DFT results

At the r2SCAN level, rhombohedral K₂NbO₆Ta (#160) (+2.25% equibiaxial strain in (0001)) shows a mean electron effective mass of 0.97 electron masses.
At the LDA level, tetragonal F₂Mg (initial symmetry Pnnm) shows a static dielectric constant of 5.0. In experiments on F2Mg (P42/mnm), the static permittivity is 5.5.
At the SevenNet-l3i5 (machine-learned potential) level, orthorhombic Ca₂O₆SnZr (#38) (remark: without LO-TO splitting) shows a highest zone-center phonon frequency of 775 cm⁻¹.
At the LDA level, fcc Ni shows a volume of 10.0 Å³ per atom. As measured, it has a volume of 10.94 Å³/atom (diffraction).
At the LDA level, rhombohedral ordered Al₁.₅Ga₀.₅O₃ (#146) (P = 12 GPa) shows a volume of 8.4 Å³ per atom.
At the MACE-MPA-0 (machine-learned potential) level, monoclinic IrSi₄Ti₃ (#6) (+0.5% equibiaxial strain in (001)) shows an energy relative to the unstrained cell of 0.427 meV/atom and a mean in-plane stress, positive in tension of 0.949 GPa.
At the r2SCAN+rVV10 level, a 2D form of ITl (ε_biax = +1.5% in plane) shows a calculated band gap of 3.19 eV.
According to PBE+D3(BJ), rhombohedral AlCl₆Sc (#146) has a density of 2.473 g/cm³, a mean distance to the nearest neighbour of 2.357 Å, a lattice constant a of 6.153 Å, a lattice constant c of 17.49 Å and a mean distance from the Al site to its 6 nearest neighbours of 2.339 Å.
According to PBE, rhombohedral AsCd₂Cl (#166) (P = 4 GPa) has a lattice constant a of 4.052 Å, a lattice constant c of 19.21 Å, a density of 6.115 g/cm³, a mean distance to the nearest neighbour of 2.777 Å, a shortest distance from Cl to its first shell of neighbours of 2.967 Å and a longest distance from Cl to its first shell of neighbours of 2.967 Å.
At the r2SCAN level, hexagonal BaNbS₃ (#194) shows a volume of 23.7 Å³ per atom.
According to PBE, monoclinic Ga₂Ni₃Sn₂ (#8) (-1% [100] uniaxial strain) has a density of states within about 0.2 eV of the Fermi level of 0.481 states/eV per atom, an energy relative to the unstrained cell of 0.501 meV/atom and a uniaxial stress, positive in tension of -0.751 GPa.
At the optB88-vdW level, trigonal BiClNb (#156) shows a volume of 23.8 Å³ per atom.
At the r2SCAN+rVV10 level, 1T-RhTe₂ (#164) (-1.2% equibiaxial strain in (0001)) shows a volume of 23.9 Å³ per atom. As measured, unstrained RhTe2 (Pa-3) has a volume of 22.27 Å³/atom (diffraction).
According to PBE, trigonal AlAsInP (#156) (-0.8% equibiaxial strain in (0001)) has a strain normal to the (0001) plane of 0.387 %.
According to PBEsol, rhombohedral Rh₃Se₈ (#148) has a density of 7.453 g/cm³, a mean distance to the nearest neighbour of 2.455 Å, a lattice constant a of 8.462 Å, a lattice constant c of 10.14 Å and a mean distance from the Rh site to its 6 nearest neighbours of 2.480 Å. As measured, Rh3Se8 (R-3) has a = 8.544, c = 10.197 Å (diffraction).
According to PBE, a 2D form of ordered TiS₀.₅Se₁.₅ (ΔL/L_0 = +1.5% along the in-plane direction orthogonal to a shortest lattice vector, other dimensions clamped) has a work function of 5.33 eV.